orthorhombic MoO3 in Pbcn | DFT-HSE06 | electronic permittivity: 4.62 | lowest optical vibration at Γ: 29 cm⁻¹ | highest vibration at Γ, with the longitudinal shift: 1080 cm⁻¹ | largest principal Born charge of Mo: 10.18 e | largest principal refractive index: 2.39; vs observed: MoO3 (Pnma): electronic permittivity = 5.7
orthorhombic YCo4Ga(131) slab in Cmmm | DFT-r2SCAN | work function: 4.08 eV
orthorhombic YNi2CuZn2 in Cmmm | DFT-PBEsol | net magnetic moment: 0.00 μB/atom
trigonal Mo2SiS6 in P-3m1, temperature: 300 | Boltzmann equation in r²SCAN+rVV10 | mean lattice thermal conductivity at 300 K by the Boltzmann equation in r2SCAN: 51.78 W/(m K) | mean width of the phonons, as a share of their frequency, in r2SCAN with dispersion forces at 300 K: 0.4 % | share of the lattice thermal conductivity that is tunnelling between modes at 300 K by the Boltzmann equation in r2SCAN: 0.23 %
hexagonal ScPt2Be3 in P6/mmm | DFT-r2SCAN | largest atomic moment: 0.13 μB | magnetisation: 0.06 T | size of the spin polarisation at Fermi level: 25 % | lead of parallel spins over the best other order: 15 meV per magnetic atom
trigonal Na6BaCa3Nb2P8 in P-3m1 | DFT-HSE06 | volume: 24.6 Å³/atom
tetragonal Ga2Te5 in P4/nnc, temperature: 300 | r²SCAN+rVV10 | lattice thermal conductivity in its best direction at 300 K by the Boltzmann equation in r2SCAN: 1.88 W/(m K) | mean lattice thermal conductivity with one isotope of each element at 300 K by the Boltzmann equation in r2SCAN: 1.38 W/(m K) | share of the heat-carrying phonons' scattering that is by four-phonon collisions at 300 K by the Boltzmann equation in r2SCAN: 9.7 % | free path beyond which half of the heat is carried at 300 K by the Boltzmann equation in r2SCAN: 47.8 nm | lattice thermal conductivity along a at 300 K by the Boltzmann equation in r2SCAN: 1.10 W/(m K) | lattice thermal conductivity along b at 300 K by the Boltzmann equation in r2SCAN: 1.10 W/(m K)
orthorhombic Cs3InSbAs in Ima2 | r²SCAN+rVV10 | formation energy: -0.61 eV/atom
orthorhombic Sr2ZrO4(001) slab in Pbca | DFT-r2SCAN | surface energy: 0.81 J/m2
GeBrF in Pna21, (010) surface | DFT-r2SCAN | surface energy: 0.04 J/m2
hexagonal SrNiH3 in P6_3/mmc | DFT-r2SCAN | bulk modulus: 79 GPa
tetragonal Hf2Ni2GaAs in I-42d | DFT-r2SCAN | volume: 16.5 Å³/atom
tetragonal NaHoF4 in I4_1/a | r²SCAN0 | formation energy: -4.12 eV/atom; vs observed: NaHoF4 (alloy, P-6): formation enthalpy = -2308 kJ/mol (298 K, oxide melt solution calorimetry)
monoclinic NOF3 in Cc | r²SCAN+rVV10 | volume: 12.3 Å³/atom
Zn2I5Cl in C2, (010) surface | DFT-r2SCAN | surface energy: 0.15 J/m2
AgInSe2 in Pmc21 | r²SCAN+rVV10 | calculated least direct gap: 0.25 eV; vs observed: AgInSe2 (chalcopyrite, I-42d): band gap = 1.24 eV (300 K)